Simulation summary

LaOsH6 [R-3m, #166] | MACE-MPA-0 (machine-learned potential) (remark: doubtful: it relaxed to a cell whose proportions differ from the given one's by over 8%) | single-crystal elastic constant C44: 8.85 GPa | isotropic Poisson ratio (VRH): 0.325 | speed of sound (longitudinal, polycrystalline): 3.528 km s⁻¹ | isotropic aggregate VS: 1.798 km s⁻¹ | Debye temperature from elastic constants: 287.2 K
Ba2SrV2O8 [R-3m, #166] | PET-MAD-S 1.6 (machine-learned potential) | single-crystal elastic constant C44: 31.95 GPa | max. Γ phonon freq. (computed cell): 880.1 cm-1 | isotropic Poisson ratio (VRH): 0.322 | speed of sound (longitudinal, polycrystalline): 4.986 km s⁻¹ | isotropic aggregate VS: 2.557 km s⁻¹ | Debye temperature from elastic constants: 342.9 K
CaCd2ZnS4 [R3m, #160] | PET-MAD-S 1.6 (machine-learned potential) (remark: doubtful: the cell is unstable against strain in DFT) | single-crystal elastic constant C44: 0.60 GPa | isotropic Poisson ratio (VRH): 0.444
CrCo2 [P63/mmc] | SevenNet-l3i5 (machine-learned potential) | single-crystal elastic constant C44: 55.47 GPa | isotropic Poisson ratio (VRH): 0.385 | speed of sound (longitudinal, polycrystalline): 5.645 km s⁻¹ | isotropic aggregate VS: 2.441 km s⁻¹ | Debye temperature from elastic constants: 368.7 K
ordered In0.2Ga0.8P0.4As0.6 [R3m, #160] | PET-OMat-S (machine-learned potential) | single-crystal elastic constant C44: 32.95 GPa | isotropic Poisson ratio (VRH): 0.250 | empirically estimated Vickers hardness: 5.598 GPa | speed of sound (longitudinal, polycrystalline): 4.836 km s⁻¹ | isotropic aggregate VS: 2.791 km s⁻¹ | Debye temperature from elastic constants: 321.0 K
Ba2AuP [Fm-3m, #225] | PBEsol | single-crystal elastic constant C44: 22.05 GPa | isotropic Poisson ratio (VRH): 0.261 | speed of sound (longitudinal, polycrystalline): 3.290 km s⁻¹ | isotropic aggregate VS: 1.870 km s⁻¹ | Debye temperature from elastic constants: 201.2 K
Pb4HgTeSe4 [I4/m, #87] | PET-OMAD-S (machine-learned potential) | single-crystal elastic constant C44: 12.05 GPa | isotropic Poisson ratio (VRH): 0.348 | speed of sound (longitudinal, polycrystalline): 2.831 km s⁻¹ | isotropic aggregate VS: 1.366 km s⁻¹ | Debye temperature from elastic constants: 150.2 K
MoNiAl [P-6m2, #187] | EAM (force field) | single-crystal elastic constant C44: 18.08 GPa | isotropic Poisson ratio (VRH): 0.379 | speed of sound (longitudinal, polycrystalline): 4.467 km s⁻¹ | isotropic aggregate VS: 1.974 km s⁻¹ | Debye temperature from elastic constants: 267.9 K
ScInCO [P63mc] | MACE-MPA-0 (machine-learned potential) | single-crystal elastic constant C44: 27.53 GPa | isotropic Poisson ratio (VRH): 0.316 | speed of sound (longitudinal, polycrystalline): 5.566 km s⁻¹ | isotropic aggregate VS: 2.887 km s⁻¹ | Debye temperature from elastic constants: 398.1 K
YScTa [I4mm, #107] | SevenNet-l3i5 (machine-learned potential) | single-crystal elastic constant C44: 10.63 GPa | isotropic Poisson ratio (VRH): 0.442 | speed of sound (longitudinal, polycrystalline): 3.786 km s⁻¹ | isotropic aggregate VS: 1.218 km s⁻¹ | Debye temperature from elastic constants: 144.2 K
ordered ZrCuSiAs0.5P0.5 [P4mm, #99] | PET-OMat-S (machine-learned potential) | single-crystal elastic constant C44: 82.88 GPa | isotropic Poisson ratio (VRH): 0.245 | speed of sound (longitudinal, polycrystalline): 6.160 km s⁻¹ | isotropic aggregate VS: 3.579 km s⁻¹ | Debye temperature from elastic constants: 471.4 K
ordered Cd0.5Hg0.5Se0.75Te0.25 [R3m, #160] | PBEsol | single-crystal elastic constant C44: 12.38 GPa | isotropic Poisson ratio (VRH): 0.366 | speed of sound (longitudinal, polycrystalline): 3.129 km s⁻¹ | isotropic aggregate VS: 1.438 km s⁻¹ | Debye temperature from elastic constants: 155.4 K
Ti4CuAl3 [P4/mmm] | EAM (force field) | single-crystal elastic constant C44: 35.75 GPa | isotropic Poisson ratio (VRH): 0.349 | speed of sound (longitudinal, polycrystalline): 5.215 km s⁻¹ | isotropic aggregate VS: 2.514 km s⁻¹ | Debye temperature from elastic constants: 329.2 K
Ga2Al3As4Bi [R3m, #160] | PET-OMat-S (machine-learned potential) | single-crystal elastic constant C44: 29.63 GPa | isotropic Poisson ratio (VRH): 0.257 | speed of sound (longitudinal, polycrystalline): 4.519 km s⁻¹ | isotropic aggregate VS: 2.585 km s⁻¹ | Debye temperature from elastic constants: 290.7 K
Ba4Zr3O10 [I4/mmm] | rigid-ion Morse (force field) | single-crystal elastic constant C44: 45.71 GPa | isotropic Poisson ratio (VRH): 0.278 | speed of sound (longitudinal, polycrystalline): 6.273 km s⁻¹ | isotropic aggregate VS: 3.477 km s⁻¹ | Debye temperature from elastic constants: 460.4 K
In4Bi2SbSe [I-42m, #121] | SevenNet-0 (machine-learned potential) | single-crystal elastic constant C44: 9.78 GPa | max. Γ phonon freq. (computed cell): 145.4 cm-1 | ΔH_mix relative to In4Sb3Se (I-42m) and In4Bi3Se (I-42m): 4.720 meV/atom | isotropic Poisson ratio (VRH): 0.384 | speed of sound (longitudinal, polycrystalline): 2.707 km s⁻¹ | isotropic aggregate VS: 1.173 km s⁻¹
SrMgAg2 [R-3m, #166] | MACE-MPA-0 (machine-learned potential) | single-crystal elastic constant C44: 14.08 GPa | isotropic Poisson ratio (VRH): 0.259 | speed of sound (longitudinal, polycrystalline): 3.192 km s⁻¹ | isotropic aggregate VS: 1.820 km s⁻¹ | Debye temperature from elastic constants: 200.9 K
Rb2In2PbSn [P4mm, #99] | HSE06 | single-crystal elastic constant C44: 6.64 GPa | isotropic Poisson ratio (VRH): 0.275 | speed of sound (longitudinal, polycrystalline): 2.330 km s⁻¹ | isotropic aggregate VS: 1.299 km s⁻¹ | Debye temperature from elastic constants: 129.2 K
KZn4P2As [P4/mmm, #123] | MACE-MPA-0+D3(BJ) (machine-learned potential) | single-crystal elastic constant C44: 10.91 GPa | isotropic Poisson ratio (VRH): 0.347 | speed of sound (longitudinal, polycrystalline): 3.965 km s⁻¹ | isotropic aggregate VS: 1.919 km s⁻¹ | Debye temperature from elastic constants: 234.7 K
Zr2Pt2PbSi [R3m] | PET-OMat-S (machine-learned potential) | single-crystal elastic constant C44: 58.05 GPa | isotropic Poisson ratio (VRH): 0.303 | speed of sound (longitudinal, polycrystalline): 4.483 km s⁻¹ | isotropic aggregate VS: 2.384 km s⁻¹ | Debye temperature from elastic constants: 287.3 K
B4P2AsSb [P-4m2] | GFN1-xTB (tight binding) | single-crystal elastic constant C44: 130.8 GPa | isotropic Poisson ratio (VRH): 0.192 | empirically estimated Vickers hardness: 17.27 GPa | speed of sound (longitudinal, polycrystalline): 7.989 km s⁻¹ | isotropic aggregate VS: 4.932 km s⁻¹ | Debye temperature from elastic constants: 683.2 K
YNiGa2 [R-3m, #166] | PET-OMat-S (machine-learned potential) | single-crystal elastic constant C44: 53.19 GPa | isotropic Poisson ratio (VRH): 0.287 | speed of sound (longitudinal, polycrystalline): 4.758 km s⁻¹ | isotropic aggregate VS: 2.601 km s⁻¹ | Debye temperature from elastic constants: 327.7 K
Ag2CuSbTe4 [I-42m] | PET-OMAD-S (machine-learned potential) | single-crystal elastic constant C44: 11.41 GPa | isotropic Poisson ratio (VRH): 0.411 | speed of sound (longitudinal, polycrystalline): 3.082 km s⁻¹ | isotropic aggregate VS: 1.197 km s⁻¹ | Debye temperature from elastic constants: 129.3 K
LaTaC2 [R-3m, #166] | PET-OMat-S (machine-learned potential) | single-crystal elastic constant C44: 119.8 GPa | isotropic Poisson ratio (VRH): 0.241 | speed of sound (longitudinal, polycrystalline): 5.765 km s⁻¹ | isotropic aggregate VS: 3.369 km s⁻¹ | Debye temperature from elastic constants: 454.7 K
Sr3Al2S6 [I4/mmm] | PBEsol | single-crystal elastic constant C44: 18.09 GPa | isotropic Poisson ratio (VRH): 0.368
ordered Hf0.5Zr0.5Ge [P4/mmm, #123] | PET-OMAD-S (machine-learned potential) | single-crystal elastic constant C44: 27.90 GPa | isotropic Poisson ratio (VRH): 0.296 | speed of sound (longitudinal, polycrystalline): 4.629 km s⁻¹ | isotropic aggregate VS: 2.491 km s⁻¹ | Debye temperature from elastic constants: 307.4 K
ZrIrSb [F-43m] | r²SCAN | single-crystal elastic constant C44: 79.71 GPa | isotropic Poisson ratio (VRH): 0.296 | speed of sound (longitudinal, polycrystalline): 5.010 km s⁻¹ | isotropic aggregate VS: 2.697 km s⁻¹ | Debye temperature from elastic constants: 324.2 K [experiment: longitudinal speed of sound = 4.479 km/s (polycrystal, 97% dense, 295 K, ultrasonic measurement), transverse speed of sound = 2.486 km/s (polycrystal, 97% dense, 295 K, ultrasonic measurement), Debye temperature = 297 K (polycrystal, 97% dense, from elastic constants, from ultrasonic sound speeds)]
Cd3WN4 [I-42m, #121] | PET-MAD-S 1.6 (machine-learned potential) | single-crystal elastic constant C44: 50.31 GPa | isotropic Poisson ratio (VRH): 0.352 | speed of sound (longitudinal, polycrystalline): 4.717 km s⁻¹ | isotropic aggregate VS: 2.252 km s⁻¹ | Debye temperature from elastic constants: 303.6 K
ZrW2Mo5 [I4/mmm, #139] | PET-OMat-S (machine-learned potential) | single-crystal elastic constant C44: 79.97 GPa | isotropic Poisson ratio (VRH): 0.320 | speed of sound (longitudinal, polycrystalline): 5.487 km s⁻¹ | isotropic aggregate VS: 2.821 km s⁻¹ | Debye temperature from elastic constants: 369.8 K
langasite-type Ca3Al3Si2TaO14 | SevenNet-0 (machine-learned potential) | single-crystal elastic constant C44: 36.97 GPa | max. Γ phonon freq. (computed cell): 962.9 cm-1 | isotropic Poisson ratio (VRH): 0.320 | speed of sound (longitudinal, polycrystalline): 6.318 km s⁻¹ | isotropic aggregate VS: 3.254 km s⁻¹ | Debye temperature from elastic constants: 469.8 K
ZrVBr6 [P-31m] | HSE06+D3(BJ) | single-crystal elastic constant C44: 4.57 GPa | max. Γ phonon freq. (computed cell): 290.3 cm-1 | highest spin magnetic moment among all atomic sites: 2.569 μ_B | isotropic Poisson ratio (VRH): 0.258
K3As [P63/mmc, #194] | PBEsol | single-crystal elastic constant C44: 5.25 GPa | isotropic Poisson ratio (VRH): 0.292 | speed of sound (longitudinal, polycrystalline): 3.275 km s⁻¹ | isotropic aggregate VS: 1.775 km s⁻¹ | Debye temperature from elastic constants: 177.7 K